Crystal	Symmetry	System	observed	Functional	Remark	Result
rhombohedral ThCdNAs	#166	uniaxial strain ε = -0.75% along [11-20]	-	r2SCAN+rVV10	-	energy relative to the unstrained cell 0.462 meV/atom; uniaxial stress, positive in tension -0.959 GPa
hexagonal Ba2InAuAs2	#187	keeping the Ba2AgAuAs2 lattice	-	HSE06	-	density of states within about 0.2 eV of the Fermi level 0.462 states/eV per atom
tetragonal Cs2SeI4	#139	(001) plane strained biaxially by +3%	-	GGA-PBEsol	-	static permittivity 7
rhombohedral La2AlGaO6	#148	-	-	vdW-DF3-opt2	-	mean electron mass 1.62 electron masses
cubic TiPtSi	#216	under 6 GPa pressure	-	HSE06	-	theoretical band gap 1.6 eV
tetragonal Ti3C2N	#139	-	-	PET-OMAD-S (machine-learned potential)	-	volume 10 Å³ per atom
orthorhombic MoPd2	#71	-	-	LAK	-	density of states within about 0.2 eV of the Fermi level 0.641 states/eV per atom; mean Fermi velocity 4.893 10⁵ m/s
orthorhombic NiGe	#62	uniaxial strain ε = +2% along [001]	-	GGA-PBEsol	-	lowest optical phonon at the zone centre (negative if imaginary) 104.5 cm⁻¹
trigonal HgMg2S2Te	#156	-	-	HSE06	-	energy of formation -1.0 eV per atom
monoclinic Hf2ZrMoSe8	#12	-	-	r2SCAN+rVV10	not the ground state; doubtful: two programs disagree under rVV10	density of states within about 0.4 eV of the Fermi level 0.292 states/eV per atom; largest spin moment on one atom 1.705 μB
rhombohedral LuTiN2	#166	-	-	r2SCAN+SOC	-	energy of formation -1.9 eV per atom
triclinic Sc3CuO6	#2	(010) plane strained biaxially by +3%	-	r²SCAN	-	lowest optical phonon at the zone centre (negative if imaginary) 154.1 cm⁻¹
Hf2ScN	P63/mmc	+2.4% uniaxial strain along [11-20], other dimensions held	-	PET-OMAD-S (machine-learned potential)	-	energy relative to the unstrained cell 6.573 meV/atom; uniaxial stress, positive in tension 4.972 GPa
Li5NBr2	Immm	+2.25% shear strain between [010] and [100]	-	PET-OMat-S (machine-learned potential)	without LO-TO splitting	top optical phonon 642 cm⁻¹
monoclinic Rb3LaI6	#12	-	-	WC	-	theoretical smallest direct gap 3.248 eV
monoclinic SrCuYSe3	#11	keeping the SrCuBiSe3 lattice	-	r²SCAN	-	theoretical band gap 0.9 eV
orthorhombic TiIrPtAu	#47	-	-	HSE06	without LO-TO splitting	top optical phonon 200 cm⁻¹
cubic AlN	#216	under 1.5 GPa pressure	AlN (zinc blende, F-43m) at ambient pressure: band gap = 5.34 eV (indirect)	HSE06	-	theoretical band gap 4.6 eV
orthorhombic BaMgCdGe2	#22	-	-	PET-OMat-S (machine-learned potential)	-	highest zone-centre vibration of the computed cell 218.8 cm⁻¹; energy of mixing from BaMg2Ge2 and BaCd2Ge2 in the I4/mmm structure -3.283 meV/atom
orthorhombic ZrAuZnSn	#47	-	-	r²SCAN	-	lattice constant a 4.132 Å; lattice constant b 4.210 Å; lattice constant c 4.357 Å; density 10.35 g/cm³; mean distance to the nearest neighbour 2.950 Å
cubic MnCoNiSn	#216	keeping the MnCoNiAl lattice	-	GGA-PBEsol	-	density of states within about 0.2 eV of the Fermi level 0.851 states/eV per atom; mean Fermi velocity 3.268 10⁵ m/s; spin polarisation near the Fermi level -42.48 %; largest spin moment on one atom 3.078 μB
orthorhombic TiNbO4	#65	-	-	r²SCAN	-	volume 11 Å³ per atom
monoclinic PtAu5	#12	under 4 GPa pressure	-	GGA-PBEsol	-	lowest optical phonon at the zone centre (negative if imaginary) 65.87 cm⁻¹
CaMnSiCO6	R3	-	-	r²SCAN	-	highest zone-centre vibration of the computed cell 1372 cm⁻¹; largest spin moment on one atom 4.398 μB; energy of mixing from CaMnC2O6 and CaMnSi2O6 in the R-3 structure 31.70 meV/atom
tetragonal CuFeSb	#129	-	ordered moment = 1.5 μB (for Fe, neutron powder diffraction)	r2SCAN-L	-	density of states within about 0.2 eV of the Fermi level 0.430 states/eV per atom; spin polarisation near the Fermi level -18.77 %; largest spin moment on one atom 2.575 μB
tetragonal NdOs2Al2B	#123	-	-	GGA-PBEsol	doubtful	volume 16 Å³ per atom
trigonal K2La2SSe3	#156	-	-	r²SCAN	-	mean electron mass 0.72 electron masses
trigonal MgCd2O3	#164	(0001) plane strained biaxially by +1.5%	-	PET-OMat-S (machine-learned potential)	-	volume 13 Å³ per atom
Heusler FeCo2In	#225	-	-	SevenNet-l3i5 (machine-learned potential)	-	energy of formation 0.0 eV per atom
cubic BaCaZnIn	#216	-	-	GGA-PBEsol	-	elastic constant C44 23.16 GPa; Drude plasma energy (mean over directions) 4.320 eV; resistivity times mean free path, ρλ (mean over directions) 13.67 10⁻¹⁶ Ω m²; Poisson's ratio (Hill average) 0.272; longitudinal speed of sound in a polycrystal 3.278 km/s; transverse speed of sound in a polycrystal 1.833 km/s
rhombohedral MgCrBr6	#148	-	-	HSE06	-	density of states within about 0.2 eV of the Fermi level 0.430 states/eV per atom; spin polarisation near the Fermi level 98.26 %; elastic constant C11 44.64 GPa; elastic constant C12 18.87 GPa; elastic constant C13 18.90 GPa; elastic constant C33 56.38 GPa
cubic Ti3Rh	#225	-	-	r²SCAN	not the ground state; doubtful: the cells may be in different spin or electronic states, so their differences needn't come from the stated change	density of states within about 0.2 eV of the Fermi level 0.639 states/eV per atom; mean Fermi velocity 2.294 10⁵ m/s